Computed values

Within PBE+D3(BJ), CuC5N3H4S (P21) (at 4 GPa) is found to have an atomic volume of 9.8 Å3/atom.
InAl5N6 (R32) was studied in PET-OMAD-S+D3(BJ) (machine-learned potential), where its atomic volume equals 10.4 Å3/atom.
Within GGA-PBEsol, CaAl2Ge2 (P-3m1) is found to have an atomic volume of 21.3 Å3/atom. As measured, it has a volume of 21.68 Å³/atom (293 K, diffraction).
Within r2SCAN+D4, cubic AgLi2Sb (F-43m) is found to have an atomic volume of 17.7 Å3/atom. As measured, it has a volume of 17.83 Å³/atom (diffraction).
Within PBE+U, orthorhombic Ti2CO6 (C222) is found to have an atomic volume of 15.8 Å3/atom.
Within GGA-PBE, hexagonal ZrNbN2 (P-6m2) is found to have an atomic volume of 11.4 Å3/atom.
Within r2SCAN+rVV10, CrSe2 (P63/mmc) is found to have an atomic volume of 19.0 Å3/atom.
Within GGA-PBE, TiNbSi4 (F222) is found to have an atomic volume of 14.5 Å3/atom.
Within MACE-MPA-0 (machine-learned potential), Si2P2O (Cmc21) is found to have an atomic volume of 18.9 Å3/atom.
Ge2AsF (Pmn21) was studied in LDA, where its atomic volume equals 19.4 Å3/atom.
orthorhombic Ga2InSc2La2N7 (Imm2) was studied in PET-OMAD-S (machine-learned potential), where its atomic volume equals 12.9 Å3/atom.
Within PET-OMAD-S (machine-learned potential), orthorhombic WNbO4 (Cmmm) (+1.5% uniaxial strain along [100]) is found to have an atomic volume of 11.4 Å3/atom.